rhombohedral Na2 Nb1 O6 Ta1 [R3, No. 146] by DFT (PBEsol) → shear modulus (Hill average) 66.04 GPa, Young's modulus (Hill average) 168.7 GPa, elastic constant C11 232.3 GPa, elastic constant C12 74.29 GPa, elastic constant C13 76.21 GPa, elastic constant C33 218.2 GPa
Li6AgZn [R-3m], (10-10) surface, 6.5 Å film by r2SCAN meta-GGA → density of states within about 0.2 eV of the Fermi level 0.374 states/eV per atom
PtPdGeSi [P21/m], Ga substituting for Ge, 1 in 8 by DFT (PBE) → density of states within about 0.4 eV of the Fermi level 0.269 states/eV per atom
rhombohedral In2 P1 Sb1 [R3m, No. 160], sulfur replacing antimony (SSb), 1 out of 7 by DFT (PBE) → density of states within about 0.4 eV of the Fermi level 0.120 states/eV per atom
W2Se3Te [P3m1], Cl substituting for Se (site 2 of 3), 16.7% Cl by rev-vdW-DF2 → lattice constant a 3.331 Å, lattice constant c 13.46 Å, mean distance from the doped site to its 3 nearest neighbours 2.614 Å, change in volume per atom -0.852 %
cuprite cuprous oxide, (111) surface plane, 7.5-Å-thick slab by HSE06 hybrid DFT → ionization energy 5.77 eV; vs observed: ionisation energy = 5.78 eV ((111) face, 90 K, 6 eV laser photoemission)
rhombohedral potassium lutetium tetrafluoride [R-3m, No. 166], (11-20) surface plane, 3.9-Å-thick slab by optB88-vdW → electron affinity 1.57 eV
3R-gallium selenide by HSE06@PBE → calculated band gap 1.40 eV; vs observed: band gap = 2.0 eV
monoclinic Al1 As2 In5 Sb4 [Pm, No. 6] by DFT (PBE) → energy of formation -0.16 eV/atom
tetragonal As1 Ga3 P2 [I-4m2, No. 119], (100) surface plane, 3.9-Å-thick slab by HSE06@PBE → ionization energy 5.72 eV
rhombohedral Cd4 Hg1 Te5 [R3m, No. 160], (11-20) surface plane, 9.2-Å-thick slab by PW91 → calculated smallest direct gap 1.463 eV; vs observed: bulk Cd4 Hg1 Te5 (alloy, F-43m): band gap = 1.05 eV (300 K, optical transmission)
monoclinic Al1 Ga3 O6 [Cm, No. 8] by MACE-MPA-0+D3(BJ) (machine-learned potential) → volume 10.3 Å³/atom
monoclinic In1 N5 Sc4 [C2/m, No. 12], (110) surface plane, 12.1-Å-thick slab by DFT (PBEsol) → surface energy 2.65 J/m2
cubic nickel disilicide [Fm-3m, No. 225], (111) surface plane, 9.3-Å-thick slab by DFT-LDA → density of states within about 0.2 eV of the Fermi level 0.330 states/eV per atom
orthorhombic lanthanum tantalate, (010) surface plane, 22.5-Å-thick slab by MACE-MPA-0+D3(BJ) (machine-learned potential) → surface energy 0.99 J/m2
MoGeSi [I4mm] by DFT-LDA → density of states within about 0.2 eV of the Fermi level 0.133 states/eV per atom
trigonal selenium [P3_121, No. 152] by PBE+D3(BJ) → hole mass (harmonic mean over directions) 0.235 m_e; vs observed: hole mass = 1.4 m_e (trigonal, density-of-states)
cubic Ag4 Br1 I3 [Pm-3m, No. 221] by WC (remark: doubtful: it includes the strain energy of another functional's geometry) → energy of mixing from AgBr and AgI in the Fm-3m structure 4.822 meV/atom
Mg3Zn4O7 [R3m], neutral Zn vacancy (site 2 of 4), 42-atom cell, from the pure elements by PET-OMat-S (machine-learned potential) → defect formation energy 5.39 eV
monoclinic Al1 In1 O3 [C2/m, No. 12] by SevenNet-l3i5 (machine-learned potential) (remark: without LO-TO splitting) → top optical phonon 766 cm-1
orthorhombic B2 Fe1 V1 [Amm2, No. 38], (010) surface plane, 6.0-Å-thick slab by DFT (PBE) → density of states within about 0.2 eV of the Fermi level 0.734 states/eV per atom, spin polarisation near the Fermi level 2.88 %, largest spin moment on one atom 1.882 μB
trigonal silver aluminum telluride [P3m1, No. 156], (11-20) surface plane, 4.4-Å-thick slab by DFT (PBEsol) → surface energy 0.18 J/m2
B2 ScAg [Pm-3m], (110) surface, 7.2 Å film by PW91 → density of states within about 0.2 eV of the Fermi level 1.214 states/eV per atom
L21 MnNi2Sb, germanium replacing antimony (GeSb), 1 out of 8 by DFT (PBEsol) → lattice constant a 5.938 Å, mean distance from the doped site to its 8 nearest neighbours 2.446 Å, change in volume per atom -1.534 %